Crystal & Space group & System & measured & Functional & Remark & Result \\
\hline
tetragonal InNi6Ta & #123 & - & - & PBEsol & without LO-TO splitting & highest Γ-point phonon frequency 264 cm-1 \\
tetragonal CdN2Sn & #122 & - & - & PBEsol & - & formation energy 0.15 eV atom⁻¹ \\
LuZn2SbSO5 & P1 & - & - & HSE06 & - & theoretical lowest direct band-gap energy E_dir 2.755 eV \\
monoclinic C2GeSi4Sn5 & #8 & +1% biaxial strain in the (001) plane & - & r²SCAN & - & volume 22.1 Å3/atom \\
triclinic AgCl12NbTa & #1 & - & - & r²SCAN+D3(BJ)-ATM & - & volume 25.5 Å3/atom \\
monoclinic Cu3RbS2 & #12 & - & - & PET-OMat-S (machine-learned potential) & - & volume 18.9 Å3/atom \\
BaAg2O2 & I41/amd & - & - & MACE-MPA-0 (machine-learned potential) & - & highest Γ-point phonon frequency of the simulation cell 492.5 cm-1 \\
orthorhombic BCo & #62 & +1.5% biaxial strain in the (010) plane & - & BLYP & - & N(E) within ~0.2 eV of EF 0.417 states/eV per atom; strain energy 4.408 meV per atom; mean in-plane stress σ∥ (positive = tensile) 5.835 GPa \\
tetragonal RhTa & #123 & - & - & LDA & - & N(E) within ~0.2 eV of EF 0.721 states/eV per atom; Fermi velocity averaged over the Fermi surface 6.468 10⁵ m/s \\
hexagonal AlCZr2 & #194 & on the lattice of Nb2AlC & - & HSE06 & - & N(E) within ~0.2 eV of EF 0.287 states/eV per atom \\
Al2Se2Te & I41md & -3% uniaxial strain along [100] & - & rSCAN & - & theoretical band gap 2.82 eV \\
monoclinic Br2ClSi & #12 & at 0.5 GPa & - & MACE-MPA-0+D3(BJ) (machine-learned potential) & - & lowest zone-centre optic mode frequency (negative when imaginary) 29.00 cm-1 \\
CuGaW2O6 & R3 & +1.6% biaxial strain in the (0001) plane, other dimensions held & - & rev-vdW-DF2 & - & N(E) within ~0.2 eV of EF 0.543 states/eV per atom \\
cubic AuPdSn & #216 & - & - & r²SCAN & - & N(E) within ~0.2 eV of EF 0.450 states/eV per atom; Fermi velocity averaged over the Fermi surface 9.781 10⁵ m/s; polarization-averaged intraband plasma energy 7.443 eV; direction-averaged resistivity scaling figure of merit (ρ0λ) 8.789 10⁻¹⁶ Ω m² \\
tetragonal AlRbTe2 & #140 & - & - & r²SCAN & - & formation energy -0.97 eV atom⁻¹ \\
tetragonal Ga5InLa2Sc4 & #139 & - & - & PBEsol & - & volume 21.0 Å3/atom \\
GaSiO3 & P-31m & - & - & HLE16 & - & directional harmonic mean hole mass ⟨1/mh*⟩⁻¹ 0.695 m₀ \\
tetragonal AuH3Rb & #139 & - & - & r²SCAN & doubtful & CBM effective mass 0.37 m₀ \\
cubic perovskite BaMoO3 & Pm-3m & +1% uniaxial strain along [001], other dimensions held & - & HSE12s & - & N(E) within ~0.2 eV of EF 0.332 states/eV per atom; strain energy 0.569 meV per atom; uniaxial tensile stress (negative in compression) 1.909 GPa \\
rhombohedral AgCaISe & #166 & - & - & r²SCAN+rVV10 & - & theoretical band gap 1.95 eV \\
tetragonal BiSb3Tl4 & #139 & on the lattice of In4BiSb3 & - & rVV10 & without LO-TO splitting & highest Γ-point phonon frequency 85 cm-1 \\
tetragonal Mg2SSe & #115 & +1.5% biaxial strain in the (100) plane & - & r²SCAN & - & theoretical band gap 3.29 eV \\
hexagonal CsPZn & #194 & - & - & PET-OMat-S (machine-learned potential) & - & lowest zone-centre optic mode frequency (negative when imaginary) 35.75 cm-1; orientation-averaged phonon thermal conductivity at 300 K 2.147 W/m·K; basal-plane (⊥ c) lattice thermal conductivity at T = 300 K 2.826 W/m·K; phonon thermal conductivity along the c-axis at 300 K 0.789 W/m·K; orientation-averaged phonon thermal conductivity at 300 K for isotopically pure material 2.206 W/m·K \\
trigonal Al3Ga3P2Sb4 & #156 & +1.5% uniaxial strain along [11-20] & - & PBEsol & - & theoretical band gap 0.00 eV \\
anatase-type NOTa & - & -1.5% biaxial strain in the (001) plane & - & PBEsol & - & strain energy 6.533 meV per atom; mean in-plane stress σ∥ (positive = tensile) -5.201 GPa \\
rhombohedral Na4Sb2Zn & #166 & - & - & HSE06 & - & volume 32.6 Å3/atom \\
HfTiRuPtSb2 & Cc & - & - & HSE06 & - & theoretical band gap 1.55 eV \\
Zn2TiO4 & Pbam & - & Zn2TiO4 (P4322): volume 10.81 Å³/atom (diffraction) & PET-MAD-S 1.6 (machine-learned potential) & - & volume 10.7 Å3/atom \\
tetragonal AgIn2PSe2 & #119 & +1% biaxial strain in the (001) plane, other dimensions held & - & r²SCAN & - & strain energy 2.002 meV per atom; mean in-plane stress σ∥ (positive = tensile) 1.150 GPa \\
CaLuNi2As2 & P-3m1 & - & - & r²SCAN & - & formation energy -1.02 eV atom⁻¹ \\
monoclinic Ba2LaNbO6 & #12 & - & - & LC-ωPBE & - & theoretical lowest direct band-gap energy E_dir 10.17 eV \\
orthorhombic Ge5Pb3 & #25 & on the lattice of Sn3Ge5 & - & OFR2 & - & N(E) within ~0.2 eV of EF 0.137 states/eV per atom \\